At the HSE03 level, ordered Mg0.8Zn0.2Se0.4Te0.6 in R3m, no. 160 shows a theoretical minimum direct band gap of 1.739 eV.
At the WC level, MgCd3Te4 in Pmm2 (+1.2% shear strain between [001] and [010]) shows a strain energy of 0.267 meV atom⁻¹ and a shear stress τ of 0.208 GPa.
According to DFT-PBEsol, CsKBe2Br6 in Cm (+1.5% biaxial strain in the (100) plane, other dimensions held) has a relative permittivity εr (electronic contribution, averaged over directions) of 2.915 and a long-wavelength index of refraction (isotropic average) of 1.707.
At the DFT (r2SCAN) level, AgZnIn in F-43m shows a bulk resistivity at room temperature of 11.5 μΩ-cm.
According to rVV10, Pt1 S1 Se3 Zr1 in Pm, no. 6 has an E_form of -0.83 eV per atom.
At the hybrid DFT (HSE06) level, wurtzite beryllium telluride in P63mc, no. 186 (remark: without LO-TO splitting) shows a maximum zone-center phonon frequency (no LO-TO splitting) of 514 cm-1. Experiment gives BeTe (F-43m) a highest zone-centre phonon of 461 cm⁻¹ (film, Raman scattering).
At the DFT (r2SCAN) level, N2 V1 Y1 in P63/mmc, no. 194 (in the unit cell of YNbN2) shows a frequency of the lowest Γ-point optical mode (negative values denote imaginary frequencies) of 79.97 cm-1.
According to hybrid DFT (HSE06), CdB2SiO6 in R-3 (on the lattice of CdB2GeO6) has a theoretical band gap of 5.52 eV.
According to DFT-PBEsol, Cl4 In1 K2 Rb1 in P2/m, no. 10 ((001)-plane biaxial strain: +0.75%) has an atomic volume of 31.9 Å3/atom.
According to DFT (r2SCAN), NaGeAs in R3m has an atomic volume of 23.4 Å3/atom.
According to hybrid DFT (HSE06), ordered NaBeAs0.5P0.5 in C2/m, no. 12 has an aggregate compressional wave velocity VP of 6.248 km/s, an isotropic aggregate VS of 3.840 km/s and a θD from the mean sound velocity of 482.3 K.
At the DFT (r2SCAN) level, Ag1 F1 Pb1 Se1 in P4/nmm, no. 129 ((001)-plane biaxial strain: -1%) shows an ε⊥ (normal to the (001) plane) of 1.330 %.
According to HSE06+D3(BJ), CrIrTe in Cmcm has an E_form of 0.08 eV per atom.
At the MACE-MPA-0+D3(BJ) (machine-learned potential) level, Al1 Cd2 Na1 S1 Se3 in Cm, no. 8 shows a Hill-averaged shear modulus GH of 8.83 GPa, an aggregate Young's modulus Y (VRH) of 24.35 GPa, an isotropic Poisson ratio (VRH) of 0.379, an aggregate compressional wave velocity VP of 3.246 km/s, an isotropic aggregate VS of 1.431 km/s and a θD from the mean sound velocity of 162.0 K.
According to GW (G0W0@PBEsol), ordered GaTe0.5S0.5 in P-3m1, no. 164 (under +6.75% shear between [1-100] and [0001]) has a theoretical band gap of 1.44 eV.
According to PET-OMat-S (machine-learned potential), Al4 Fe5 Si1 in P4/mmm, no. 123 ((110)-plane biaxial strain: -1.5%) has a strain energy of 6.149 meV atom⁻¹ and an average in-plane stress (tensile positive) of -5.918 GPa.
At the PET-OMat-S (machine-learned potential) level, Ag1 Cu1 Hg1 S4 Sn1 in I-4, no. 82 (remark: without LO-TO splitting) shows a maximum zone-center phonon frequency (no LO-TO splitting) of 311 cm-1.
According to WC, Nb1 Si1 Ta2 in Ama2, no. 40 ((010)-plane biaxial strain: +1%) has a density of states within about 0.2 eV of the Fermi energy of 1.104 states/eV per atom, a strain energy of 2.834 meV atom⁻¹ and an average in-plane stress (tensile positive) of 3.018 GPa.
According to hybrid DFT (HSE06), Ag1 La2 O1 P2 in C2/m, no. 12 has a theoretical band gap of 0.57 eV.
According to DFT (r2SCAN), Mn2OsSn in F-43m (on the lattice of Mn2FeSn) (remark: without LO-TO splitting) has a maximum zone-center phonon frequency (no LO-TO splitting) of 255 cm-1.
At the DFT (r2SCAN) level, NbPt2 in Immm (remark: without LO-TO splitting) shows a maximum zone-center phonon frequency (no LO-TO splitting) of 194 cm-1.
At the DFT-PBEsol level, ordered Mg0.2Zn0.8Se0.4Te0.6 in R3m, no. 160 shows an electron band mass of 0.10 m₀.
According to r²SCAN+SOC, Ti2CGe in R3m has an E_form of -0.89 eV per atom.
According to LAK, Al2 Mg1 Te4 in I-4, no. 82 (remark: doubtful) has an electron band mass of 0.53 m₀.